First-principles data

PBEsol gives LiNbO3 in P4mm a volume of 12.4 Å³/atom. Experimentally, LiNbO3 (R3c) has a volume of 10.62 Å³/atom (diffraction). PBEsol gives Ta5NbC6 in Pmmm (under biaxial strain of +0.75% in the (001) plane) a volume of 11.1 Å³/atom. r2SCAN gives ScGa4Al3N8 in Pm (uniaxial [100] strain of -3%) a volume of 11.2 Å³/atom. PBE gives WMo7N8 in P3m1 a volume of 10.1 Å³/atom. LDA predicts that GeSi3C4 in Pmm2 (under biaxial strain of -1% in the (001) plane) has a volume of 10.6 Å³/atom. rVV10 gives MnCoNi2B2 in Fmm2 a volume of 9.0 Å³/atom. r2SCAN predicts that ZrTa2WN4 in Cmmm (at a pressure of 3 GPa) has a volume of 10.7 Å³/atom. r2SCAN predicts that Cd2Bi2S4IBr in Cm (under biaxial strain of +3.6% in the (001) plane) has a volume of 27.6 Å³/atom. PBE predicts that B1 CrN (remark: not the ground state) has a volume of 8.9 Å³/atom. Experiment gives it a volume of 8.92 Å³/atom (diffraction). SevenNet-0 (machine-learned potential) gives Mg6GaSn in P4/mmm a volume of 21.7 Å³/atom. Stillinger-Weber (force field) predicts that HgCdSTe in R3m (under biaxial strain of +1.5% in the (10-10) plane) has a volume of 29.4 Å³/atom. PBEsol+D3 predicts that post-perovskite NaMgF3 (relaxed from Cmcm) has a volume of 11.0 Å³/atom. As measured, NaMgF3 (Pnma) has a volume of 11.18 Å³/atom (150 K, diffraction). PBEsol gives Ta2O5 in Cmmm (+0.5% biaxial strain in the (001) plane) a volume of 14.0 Å³/atom. As measured, unstrained Ta2O5 (Pmmm) has a volume of 12.73 Å³/atom (diffraction). PET-OMAD-S (machine-learned potential) predicts that SnHfO4 in P-42_1m has a volume of 12.3 Å³/atom. PW91 gives breithauptite (NiSb) in P63/mmc a volume of 17.6 Å³/atom. In experiments on NiSb (P63/mmc), the volume is 17.22 Å³/atom (diffraction). SevenNet-0 (machine-learned potential) predicts that CdMnSSe in R3m has a volume of 20.7 Å³/atom.